Crystal  Space group  System  measured  Method  Remark  Result
ScTiH4  R-3m  -  -  TPSS  -  N(E) within ~0.4 eV of E_F 0.294 states/eV per atom
rhombohedral Pd₂Cu₃  R3̄m  (101̄1) surface plane, film 4.7 angstroms in thickness  -  DFT (PBE)  -  surface formation energy 1.6 J/m^2
cubic molybdenum  Im3̄m  -  volume = 15.58 Å³/atom (diffraction)  DFT (LDA)  -  average volume per atom 15 Å3/atom
rhombohedral zinc tin trioxide  R32  -  -  DFT (PBE)  -  unit cell dimension a 5.346 Å; lattice parameter c 14.42 Å
trigonal InGaSe₂  P3m1  2D slab, 1L nanosheet  -  PBE+D3(BJ)  doubtful  electron affinity 4.2 eV
CdMnCl4  C2/m  sheet, 2 layers  -  rev-vdW-DF2  -  ⟨d_NN⟩ 2.559 Å; thickness excluding van der Waals radii 8.741 Å; mean interlayer distance 5.857 Å
monoclinic Sr₂Pd₂In  C2/c  Ag replacing Pd, Ag doping level: 25%  -  PBE+SOC  -  N(E) within ~0.4 eV of E_F 0.529 states/eV per atom
tetragonal CaNiZnP₂  I4̄m2  (100) surface plane, film 3.9 angstroms in thickness  -  DFT (r2SCAN)  -  surface formation energy 0.7 J/m^2
orthorhombic TaNbSb₂  Imm2  (100) surface plane, film 5.5 angstroms in thickness  -  DFT (PBE)  doubtful: it includes the strain energy of another functional's geometry  surface formation energy 1.5 J/m^2
tetragonal GdRuPdSi₂  I4̄m2  (100) surface plane, film 6.1 angstroms in thickness  -  DFT (PBE)  -  workfunction 4.1 eV
α-SnO  P4/nmm  -  -  rSCAN  -  N(E) within ~0.4 eV of E_F 0.033 states/eV per atom
monoclinic TaVSb₂O₁₀  Cm  -  -  PBE0  -  theoretical band-gap energy 3.2 eV
trigonal Cd₈SeS₃Te₄  P3m1  -  -  DFT (PBEsol)  -  ρ_calc 5.527 g/cm3; ⟨d_NN⟩ 2.613 Å; unit cell dimension a 8.755 Å; lattice parameter c 7.174 Å; average bond length from Se to its 4 closest atoms 2.676 Å; average bond length from S to its 4 closest atoms 2.581 Å
MoPt2-type VNi₂  -  (001) surface plane, film 7.5 angstroms in thickness  -  DFT (PBE)  -  workfunction 4.9 eV
orthorhombic Ru₃IrO₈  Pmmm  -  -  GFN1-xTB (tight binding)  -  bulk modulus K 171 GPa
orthorhombic AgLiH₄N₂  Fdd2  -  -  revPBE  -  CBM effective mass 0.76 m₀
stishovite (silicon(IV) oxide)  -  (100) surface plane, film 18.9 angstroms in thickness  SiO2 (amorphous): mean surface energy = 0.259 J/m² (296 K, heat of solution)  SevenNet-l3i5+D3(BJ) (machine-learned potential)  -  surface formation energy 1.6 J/m^2
Ni4InSb  P-6m2  -  -  DFT (LDA)  -  N(E) within ~0.2 eV of E_F 0.689 states/eV per atom
TiSiC2  P63mc  (11-20) surface, 8.0 Å film  -  DFT (PBEsol)  doubtful: it includes the strain energy of another functional's geometry  surface formation energy 2.0 J/m^2
tetragonal strontium difluoride  I4/mmm  Pb replacing Sr, (001)-oriented, in-plane biaxial strain of -2.25%, 1 of 8 sites doped  -  DFT (PBEsol)  -  unit cell dimension a 3.987 Å; lattice parameter c 5.885 Å; average distance from the dopant site to its 8 nearest neighbors 2.511 Å; per-atom volume change ΔV/V_0 0.594 %
marcasite-type ruthenium diphosphide  -  (100) surface plane, film 10.2 angstroms in thickness  -  PBE+D2  doubtful: it includes the strain energy of another functional's geometry  surface formation energy 2.9 J/m^2
NbPS  Immm  -  volume = 16.08 Å³/atom (diffraction)  PET-OMAD-S (machine-learned potential)  -  average volume per atom 16 Å3/atom
trigonal In₂PAs  P3m1  (112̄0) surface plane, film 4.2 angstroms in thickness  -  DFT (PBEsol)  -  electron affinity 3.6 eV
TiS2  P-3m1  sheet, 3 layers  -  PBE+D3(BJ)  -  cleavage energy E_cl 0.6 J/m^2
Al2PSb  P-4m2  Sn substituting for Sb, 1 in 8  -  MACE-MPA-0 (machine-learned potential)  -  substitutional energy 0.8 eV
Al5GaSe4S2  -  sheet  -  DFT (LDA)  -  mixing enthalpy ΔH_mix with respect to Ga₃Se₂S and Al₃Se₂S in the same 2D structure -0.883 meV/atom
clinoenstatite-type magnesium metagermanate  -  (001) surface plane, film 10.2 angstroms in thickness  -  vdW-DF2  -  ionisation energy 6.5 eV
sinoite (disilicon dinitride oxide)  -  (010) surface plane, film 5.5 angstroms in thickness  -  DFT (LDA)  -  theoretical band-gap energy 2.5 eV
monoclinic In₄GaP₅  Cm  neutral P vacancy (site 1 of 5), relative to the pure elements, supercell of 30 atoms  -  DFT (LDA)  doubtful: it includes the strain energy of another functional's geometry  formation enthalpy 2.4 eV
cubic MoCoSi  F4̄3m  (110) surface plane, film 7.8 angstroms in thickness  -  DFT (PBE)  -  ⟨d_NN⟩ 2.322 Å; slab thickness between the outermost nuclei 6.095 Å; shortest interatomic distance d_min 2.262 Å
hexagonal Mo₃TlSe₃  P6₃/m  Ag replacing Tl, 1 out of 4  -  DFT (PBEsol)  -  substitutional energy 1.3 eV
Y3SbP2  Immm  -  -  MACE-MPA-0 (machine-learned potential)  -  polycrystalline shear wave velocity 3.189 km/s; Debye temperature Θ_D from the average sound velocity 359.3 K